Calculated properties

Crystal & Symmetry & Theory & Remark & Result & measured \\
\hline
cubic Dy$_{2}$O$_{3}$ & - & r²SCAN & - & cell length a 10.599 Å & a = 10.65 Å (D5_3 (bixbyite type), diffraction) \\
Cs$_{2}$CuCl$_{4}$ & No. 62 & r2SCANh & - & volume per atom 33.1 Å^3/atom & volume 32.88 Å³/atom (diffraction) \\
γ-CuI & - & RPBE & of the electrons alone, at long wavelengths & refractive index 2.45; linear birefringence 0.000 & refractive index 2.313 (marshite, at 670.8 nm, natural crystal, Li line) \\
L12 Zr$_{3}$Al & - & rev-vdW-DF2 & - & second-order elastic constant C$_{33}$ 152 GPa; second-order elastic constant C$_{44}$ 76.3 GPa; second-order elastic constant C$_{66}$ 76.3 GPa & - \\
chalcostibite CuSbS2 & Pnma & RPBE & the highest of several in any direction & ν$_{LO}$(Γ) 318 cm-1 & - \\
K$_{2}$Mo$_{3}$O$_{10}$ & No. 15 & r2SCAN+rVV10 & - & volume per atom 15.7 Å^3/atom & volume 16.02 Å³/atom (diffraction) \\
hexagonal CrH & No. 194 & r2SCAN+rVV10 & - & formation enthalpy 0.03 eV atom⁻¹ & formation enthalpy -6 kJ/mol (298 to 423 K) \\
perovskite NdScO$_{3}$ & - & LDA & - & cell length a 5.724 Å; b 7.889 Å; unit cell dimension c 5.497 Å & a = 5.776, b = 8.003, c = 5.576 Å (orthorhombic perovskite, Pnma setting, powder X-ray diffraction, on the paper's own axes) \\
spinel ZnCo$_{2}$O$_{4}$ & - & revTPSS & - & formation enthalpy -1.24 eV atom⁻¹ & - \\
PrB6 & Pm-3m & PBE+D3 & - & volume per atom 10.0 Å^3/atom & volume 10.00 Å³/atom (diffraction) \\
K2CuNbS4 & Fddd & BLYP & - & cell length a 5.680 Å; b 13.809 Å; unit cell dimension c 24.141 Å & a = 5.585, b = 13.132, c = 23.126 Å (diffraction, on the paper's own axes) \\
B2 RuGa & Pm-3m & r2SCAN0 & - & cell length a 2.976 Å & a = 3.01 Å (diffraction) \\